Calculated properties

Q: What does PBEsol+DMFT give for TiGeP2O (Cc)?
A: The largest long-lived d-shell local moment in the paramagnetic state is 0.000 Bohr magnetons and the largest instantaneous d-shell moment m_inst is 1.401 Bohr magnetons.

Task: estimate the DFT (LDA) result for Ni5Cd (P4/mmm).
Answer: magnetization M 0.40 Bohr magnetons per atom

Q: What does DFT (LDA) give for A15 Nb3Ir?
A: The mean atomic volume is 16.5 A^3/atom.
Measurements on it find a volume of 16.92 Å³/atom (diffraction).

Task: estimate the DFT-PBEsol result for RbPtO6I (P312).
Answer: elastic stiffness constant C33 51.03 GPa, elastic stiffness constant C44 13.49 GPa, VRH Poisson's ratio 0.305, v_L (polycrystal) 4.000 km/s, isotropic aggregate V_S 2.121 km/s and Debye temperature from elastic constants 277.0 K

Task: estimate the PET-OMat-S (machine-learned potential) result for BaPdP (P-6m2).
Answer: bulk modulus B_0 63 GPa

Task: estimate the DFT-PBEsol result for TiIr2 (Cmmm).
Answer: wavenumber of the lowest-lying optical phonon at the Brillouin zone centre (negative if imaginary) 92.85 cm-1

Q: What does hybrid DFT (HSE06) give for Cs4AuHCl2 (P2/m) (+0.5% uniaxial strain along [010]) (remark: without LO-TO splitting)?
A: The highest phonon wavenumber at q = 0 (without LO–TO splitting) is 393 cm-1.

Task: estimate the hybrid DFT (HSE06) result for YScCdAg (F-43m).
Answer: density of states within about 0.2 eV of the Fermi energy 0.610 states/eV per atom and average Fermi velocity 5.532 10⁵ m/s

Task: estimate the PET-OMat-S (machine-learned potential) result for KAlC2O6 (R-3).
Answer: elastic stiffness constant C44 21.57 GPa, VRH Poisson's ratio 0.245, v_L (polycrystal) 6.531 km/s, isotropic aggregate V_S 3.796 km/s and Debye temperature from elastic constants 549.6 K

Task: estimate the hybrid DFT (HSE06) result for InYScAl (F-43m).
Answer: bulk modulus B_0 69 GPa

Task: estimate the DFT-PBEsol result for BaLa2Ni (R3m).
Answer: mean atomic volume 35.4 A^3/atom

Q: What does rVV10 give for Y3BiSe4F4 (P3m1)?
A: The elastic stiffness constant C33 is 88.58 GPa, the elastic stiffness constant C44 is 31.49 GPa, the maximum phonon frequency at Γ (simulation cell) is 352.6 cm-1, the formation energy referenced to the P3m1 phases of BiSeF and YSeF is -7.305 meV/atom, the VRH Poisson's ratio is 0.296 and the v_L (polycrystal) is 4.383 km/s.